Simulation summary

## AlInNa₂Te₄ [#82]
PET-OMat-S (machine-learned potential) results
remark: doubtful: it relaxed to a cell whose proportions differ from the given one's by over 8%
bulk modulus: 21 GPa

## CrCu₂Ni₅ [#139]
MACE-MPA-0 (machine-learned potential) results
bulk modulus: 179 GPa

## In₇Ti [#225]
SevenNet-l3i5 (machine-learned potential) results
bulk modulus: 47 GPa

## AgGeRh₂ [#225]
vdW-DF3-opt2 results
bulk modulus: 193 GPa

## Mn2Nb5 [I4/mmm]
SevenNet-0 (machine-learned potential) results
bulk modulus: 184 GPa

## Y4RhTe3 [Cmmm]
SevenNet-l3i5 (machine-learned potential) results
bulk modulus: 49 GPa

## Ca₂MgO₃ [#71]
DFT-PBEsol results
bulk modulus: 124 GPa

## ordered Cr₂Al₀.₅Ga₀.₅ [#129]
DFT-PBEsol results
bulk modulus: 206 GPa

## CoSbSr [#194], lattice fixed to that of SrPdSb
SevenNet-0 (machine-learned potential) results
bulk modulus: 34 GPa

## copper aluminum ditelluride [#31]
DFT-PBEsol results
bulk modulus: 55 GPa

## AgCuI₄Mg [#39]
GFN1-xTB (tight binding) results
bulk modulus: 16 GPa

## Eu₂Pt₆Si [#12]
PET-OMat-S (machine-learned potential) results
bulk modulus: 140 GPa

## FeIrNiTa [#47]
DFT (LDA) results
bulk modulus: 276 GPa

## Ni₇Si [#187]
DFT-PBEsol results
bulk modulus: 233 GPa

## Co₄Pt₅Zn [#123]
PET-OMat-S (machine-learned potential) results
bulk modulus: 176 GPa

## GeHf₃O₈ [#121], lattice fixed to that of Hf₃SiO₈
HISS+SOC results
bulk modulus: 266 GPa

## Sr2ZnSb2 [Cmc21]
MACE-MPA-0 (machine-learned potential) results
bulk modulus: 29 GPa

## Hf₄N₄Ta [#87]
DFT-r2SCAN results
bulk modulus: 263 GPa

## Co₂Cu₄Ni [#1]
EAM (force field) results
bulk modulus: 131 GPa

## IrSn₂ [#225]
DFT-r2SCAN results
bulk modulus: 129 GPa

## HfInPd₂ [#123]
DFT-PBEsol results
bulk modulus: 133 GPa

## rock-salt neptunium monotelluride
DFT-r2SCAN results
remark: doubtful
bulk modulus: 55 GPa
experiment: bulk modulus 62 GPa

## S₄Se₂Sn₂Ti [#8]
PET-MAD-S 1.6+D3(BJ) (machine-learned potential) results
bulk modulus: 35 GPa

## ordered PbS₀.₆Se₀.₄ [#71]
PET-MAD-S 1.6 (machine-learned potential) results
bulk modulus: 53 GPa